Computed values

With PBE+D3, we obtain for B1 CaSe ((001) biaxial strain, ε = +1%) a strain energy per atom of 1.969 meV atom⁻¹ and a mean in-plane stress σ_∥ (positive = tensile) of 1.211 GPa.
With PBEsol, we obtain for CdTe a length of lattice vector a of 6.501 Å, a crystal density of 5.801 g/cm3, an average distance from each atom to its closest neighbor of 2.815 Å, a shortest bond length from Te to its first coordination sphere of 2.815 Å and a largest Te–ligand distance in the first coordination shell of 2.815 Å. In the lab, it shows a = 6.477 Å and a density of 5.9 g/cm³ (298 K).
Calculations on B2NAs (#115) ((001) biaxial strain, ε = +1%) with PBEsol yield a Debye temperature derived from elastic moduli of 913.0 K.
Calculations on ordered TiTa0.5Nb0.5C2 (#123) (at the lattice parameters of Hf2TaNbC4) with PBEsol yield a phonon resistivity ρ_ph perpendicular to c at T = 300 K of 25.36 μΩ-cm, a phonon-limited resistivity along the c axis at 300 K of 41.96 μΩ-cm, a λ_e-ph of 0.617 and a conduction-electron mean free path at 300 K of 4.389 nm.
Calculations on HfTa2C3 (#164) with AM05 yield an average volume per atom of 11.3 Å^3/atom.
With PBEsol, we obtain for L12 Ni3Ge (+2.4% uniaxial strain parallel to [111]) a length of lattice vector a of 3.540 Å, a crystal density of 9.318 g/cm3, an average distance from each atom to its closest neighbor of 2.478 Å, a shortest bond length from Ge to its first coordination sphere of 2.478 Å, a largest Ge–ligand distance in the first coordination shell of 2.528 Å and an average strain perpendicular to the loading direction of -0.590 %. In the lab, unstrained Ni3Ge (ordered Cu3Au type, Pm-3m) shows a = 3.57 Å.
Calculations on Pt2Al3 (#164) (at 5 GPa) with PBE yield an average volume per atom of 15.8 Å^3/atom.
Calculations on β-Sn (I41/amd) with PET-OMAD-S (machine-learned potential) yield a lowest optical phonon frequency at Γ (imaginary shown as negative) of 40.91 1/cm.